Computed values

PBE+U run on monoclinic CuNiAsO4 (P2_1/c) finished: magnetic moment = 0.29 μB/atom
PBEsol run on rhombohedral BaNi2P2O8 (R-3), +1% biaxial strain parallel to (10-10) finished: magnetic moment = 0.00 μB/atom
PBE run on Ba3Ti3O8 (C2/m), +2% uniaxial strain along [100] finished: magnetic moment = 0.14 μB/atom
PBEsol run on orthorhombic MnFeSeTe (Pmm2) finished: magnetic moment = 0.92 μB/atom
r2SCAN run on MgCoAu (Amm2), at 5 GPa finished: magnetic moment = 0.58 μB/atom
r2SCAN run on tetragonal Cs2K4Mn2O5 (P4_2/mnm) finished: magnetic moment = 0.00 μB/atom
r2SCAN run on trigonal RhCo2 (P-3m1), +2% biaxial strain parallel to (0001) finished: magnetic moment = 1.42 μB/atom
PBE run on R-phase BiFeO3, -1.5% biaxial strain parallel to (0001) finished: magnetic moment = 0.00 μB/atom [experiment: BiFeO3 (perovskite): saturation moment per atom = 0.01 μB (in a saturating field, 5 K, weak ferromagnetism of canted antiferromagnet, epitaxial film, SQUID magnetometry)]
revPBE run on tetragonal CoO (P4_2/mmc), keeping the PdO lattice finished: magnetic moment = 1.17 μB/atom
PBE+U run on Rb2CuV2O7 (Cc) finished: magnetic moment = 0.00 μB/atom
LDA run on L10 CoPt (P4/mmm) finished: magnetic moment = 1.09 μB/atom [experiment: net moment = 1.2 μB/atom]
r2SCAN run on triclinic Li3YV4O12 (P1) finished: magnetic moment = 0.10 μB/atom
r2SCAN run on ZrVSe2Te2, sheet (remark: doubtful) finished: magnetic moment = 0.24 μB/atom
PBEsol run on tetragonal HfVO4 (I-4m2), AFM, alternating (110) planes finished: magnetic moment = 0.00 μB/atom
LDA+U run on tetragonal MnNb2O6 (P4_2/mnm) finished: magnetic moment = 0.56 μB/atom
r2SCAN run on hexagonal EuGe2 (P6/mmm) finished: magnetic moment = 2.32 μB/atom
MS2 run on MnCuGa2 (P4/mmm) finished: magnetic moment = 0.62 μB/atom
LDA run on tetragonal CoNi2Al3 (P4/mmm) finished: magnetic moment = 0.00 μB/atom
PBE run on monoclinic NaLiNi2O4 (C2/m), +2% biaxial strain parallel to (001) finished: magnetic moment = 0.25 μB/atom
LAK run on tetragonal TiVO4 (P-42_1m), (001) plane strained biaxially by +1.5%, remaining dimensions unchanged finished: magnetic moment = 0.17 μB/atom
AM05 run on hexagonal MnSb, FM finished: magnetic moment = 1.57 μB/atom [experiment: MnSb (P63/mmc): saturation moment per atom = 1.75 μB]
LDA (VWN) run on trigonal Cu2CoAl (P3m1) (remark: doubtful) finished: magnetic moment = 0.21 μB/atom
PBE run on Co2IrAl (Immm) finished: magnetic moment = 0.89 μB/atom
vdW-DF-cx run on tetragonal BeCuO2 (I-42d) finished: magnetic moment = 0.25 μB/atom
PBE+U run on Hg3Ni3B4O12 (R3) finished: magnetic moment = 0.09 μB/atom
PBEsol run on tetragonal FePd2Ni3 (P4mm), keeping the FeCo2Ni3 lattice finished: magnetic moment = 0.82 μB/atom
PBE run on LaVO3 (Pnma), spins alternating (010) planes finished: magnetic moment = 0.00 μB/atom
r2SCAN run on tetragonal Ti4CoNiCu2 (P4mm), +1.2% biaxial strain parallel to (110) finished: magnetic moment = 0.17 μB/atom
PBEsol run on RhPt2Ni (P3m1) finished: magnetic moment = 0.45 μB/atom
vdW-DF-C09 run on Mn2CoAgSb2 (R3m), -1% uniaxial strain along [11-20] finished: magnetic moment = 1.34 μB/atom
PBE run on Fe2HfO4 (Fd-3m) finished: magnetic moment = 1.14 μB/atom
PBE run on orthorhombic BaSrRu2O6 (Imm2), applied [001]–[100] shear of +4.5% finished: magnetic moment = 0.38 μB/atom